{"compound": "Ga2 Ge1 Te1", "space_group": "Pmn21, No. 31", "method": "r2SCAN", "V/N [Å3/atom]": 26.7}
{"compound": "CdHgS2", "space_group": "R3m", "system": "-0.75% biaxial strain in the (10-10) plane", "method": "HSE06", "V/N [Å3/atom]": 25.5}
{"compound": "lithium niobate-type ZnGeO3", "system": "at p = 1.5 GPa", "method": "r2SCAN", "V/N [Å3/atom]": 9.5}
{"compound": "Ag1 Gd1 S2", "space_group": "R-3m, No. 166", "experimental value": "Ag1 Gd1 S2 (P21): volume 22.65 Å³/atom (diffraction)", "method": "PBEsol", "V/N [Å3/atom]": 20.5}
{"compound": "PtSSe", "space_group": "P63mc", "method": "r2SCAN+rVV10", "V/N [Å3/atom]": 20.6}
{"compound": "B6 Ta5 Zr1", "space_group": "C2/m, No. 12", "system": "-1% biaxial strain parallel to (001)", "method": "PBEsol", "V/N [Å3/atom]": 12.1}
{"compound": "ZnSnN2", "space_group": "P21/c", "method": "r2SCAN+D3(BJ)", "V/N [Å3/atom]": 14.0}
{"compound": "Mo1 Ta4 Te10", "space_group": "R3m, No. 160", "method": "rVV10", "V/N [Å3/atom]": 27.7}
{"compound": "Br4 Ge1", "space_group": "I-42m, No. 121", "system": "at p = 4.5 GPa", "experimental value": "Br4 Ge1 (P21/c) at ambient pressure: volume 34.68 Å³/atom (93 K, diffraction)", "method": "rVV10", "V/N [Å3/atom]": 26.9}
{"compound": "C1 Te2", "space_group": "Pbcn, No. 60", "system": "-0.8% biaxial strain parallel to (001)", "method": "r2SCAN+D3(BJ)", "V/N [Å3/atom]": 34.6}
{"compound": "Pt3 Se1", "space_group": "Cmcm, No. 63", "system": "at p = 12 GPa", "method": "HSE06", "remark": "doubtful: it relaxed to a cell whose proportions differ from the given one's by over 8%", "V/N [Å3/atom]": 15.7}
{"compound": "Al1 K1 Se2", "space_group": "I-42d, No. 122", "system": "at p = 6 GPa", "method": "PBEsol", "V/N [Å3/atom]": 23.4}
{"compound": "Ag12 Bi1 Pb1 Sn2", "space_group": "I4/mmm, No. 139", "method": "PBEsol", "V/N [Å3/atom]": 18.8}
{"compound": "Cu1 Ge8 Hf4 Ni3", "space_group": "I-42m, No. 121", "method": "r2SCAN", "V/N [Å3/atom]": 15.8}
{"compound": "Li4NiBiO6", "space_group": "C2/c", "method": "PBE+U", "V/N [Å3/atom]": 9.9}
{"compound": "Mg2 O3 Sr1", "space_group": "Immm, No. 71", "method": "HSE06", "V/N [Å3/atom]": 12.2}
{"compound": "Ag2 Au1 Rb1 Se2", "space_group": "C2/m, No. 12", "method": "r2SCAN+D3(BJ)-ATM", "V/N [Å3/atom]": 29.2}
{"compound": "MgZnO2", "space_group": "Cm", "system": "+0.8% biaxial strain in the (001) plane", "method": "r2SCAN", "V/N [Å3/atom]": 11.9}
{"compound": "zircon-type YVO4", "system": "+2% biaxial strain parallel to (100)", "experimental value": "unstrained YVO4 (I41/amd): volume 13.28 Å³/atom (diffraction)", "method": "PET-OMat-S (machine-learned potential)", "V/N [Å3/atom]": 14.1}
{"compound": "Ga1 In2 N7 Sc4", "space_group": "I4mm, No. 107", "system": "uniaxial strain ε = +1.6% along [001]", "method": "r2SCAN", "V/N [Å3/atom]": 11.7}
{"compound": "F6 N1 Pd1 Se2", "space_group": "Cmmm, No. 65", "method": "rev-vdW-DF2", "V/N [Å3/atom]": 15.8}
{"compound": "In2Al2PAs3", "space_group": "Cmmm", "system": "at 4 GPa", "method": "PET-OMat-S (machine-learned potential)", "V/N [Å3/atom]": 19.7}
{"compound": "Ag3 O4 P1", "space_group": "P-43n, No. 218", "system": "uniaxial strain ε = -0.8% along [001]", "experimental value": "unstrained Ag3 O4 P1 (P-43n): volume 13.68 Å³/atom (diffraction)", "method": "r2SCAN", "V/N [Å3/atom]": 13.6}
{"compound": "Hg6S2SeTe3", "space_group": "C2/m", "method": "PBEsol", "V/N [Å3/atom]": 24.2}